Calculated properties

* Ir$_8$GeSi$_7$ [Cm, #8]: WC calculated energy gap 0.00 eV
* PtCo$_3$Ge$_2$Si$_2$ [Pm, #6]: rev-vdW-DF2 (remark: doubtful: the average over energy may be far from the value at the Fermi level itself, and can even change the other way) density of states N(E) averaged over approximately E$_F$ ± 0.2 eV 0.473 states/eV per atom
* NaCuAs [P6$_3$/mmc, #194]: WC min. optical phonon freq. at Γ (imag. as negative) 46.60 cm^-1
* Sr$_3$SbCl$_3$ [Pm$\bar{3}$m, #221]: PBEsol formation energy per atom -1.97 eV per atom
* AgCrS$_2$ [R3m, #160]: SevenNet-0 (machine-learned potential) mean atomic volume 18.5 A^3/atom [observed: volume 18.11 Å³/atom (diffraction)]
* V3Mn3Tl4O12 [F222]: PBE+U maximum site-projected spin moment 4.610 μ_B
* Ta2NbAsO10 [Amm2], +3% biaxial strain in the (001) plane, other dimensions held: PET-OMat-S+D3(BJ) (machine-learned potential) strain energy per atom 17.69 meV/atom, mean biaxial stress (tension positive) 5.575 GPa
* Ge$_9$Si [R3m, #160], under biaxial strain of -0.5% in the (0001) plane: PBEsol (remark: doubtful: the gap is so narrow that the bands may be inverted) electron band mass 0.02 m_0
* HfWAlC [P$\bar{6}$m2, #187], under an applied pressure of 2 GPa: PBE calculated energy gap 0.00 eV
* Y2ScInN4 [I-4m2]: PBEsol mean atomic volume 13.2 A^3/atom
* TaSi$_3$C$_4$ [P3m1, #156]: PET-OMAD-S (machine-learned potential) Voigt–Reuss–Hill shear modulus 122.9 GPa, polycrystalline Young's modulus (Hill) 308.5 GPa, elastic stiffness coefficient c$_{11}$ 414.4 GPa, elastic stiffness coefficient c$_{12}$ 102.5 GPa, elastic stiffness coefficient c$_{13}$ 96.07 GPa, elastic stiffness coefficient c$_{33}$ 472.1 GPa
* bcc Ta: PBE mean atomic volume 18.3 A^3/atom [observed: volume 18.01 Å³/atom (diffraction)]
* CoAgZn$_2$ [P4/mmm, #123], under biaxial strain of -0.5% in the (001) plane: PBEsol average electron speed at the Fermi level 4.644 10⁵ m/s
* PdCrO$_2$ [C2/m, #12], uniaxial strain ε = -1.5% along [010]: LDA maximum site-projected spin moment 2.457 μ_B [observed: unstrained PdCrO2 (delafossite, R-3m): ordered moment 2.2 μB (single crystal, for Cr, 2 K, single-crystal neutron diffraction)]
* AgYS$_2$ [R$\bar{3}$m, #166], using the KYS$_2$ cell parameters: RPBE directional harmonic mean hole mass ⟨1/m$_h$*⟩⁻¹ 0.569 m_0
* LuGaAl$_2$O$_6$ [R3, #146]: PBE a 5.065 angstrom, unit-cell parameter c 13.78 angstrom, crystal density 6.421 g cm⁻³, average distance from each atom to its closest neighbor 1.933 angstrom, d$_{min}$(Al–first shell) 1.866 angstrom, longest Al–X distance (X = first-shell neighbor) 2.022 angstrom